| formula | space group | theory | volume [Å³ per atom] | lab value |
|---|---|---|---|---|
| CsBr4Cl | Cmcm | r²SCAN+rVV10 | 36.0 | - |
| PbV2O6 | C2/m | r²SCAN+rVV10 | 12.2 | - |
| TaC | P63/mmc | r2SCAN | 11.1 | TaC (Fm-3m): volume 11.04 Å³/atom (diffraction) |
| Hf2Nb3H | I-4m2 | r2SCAN | 16.9 | - |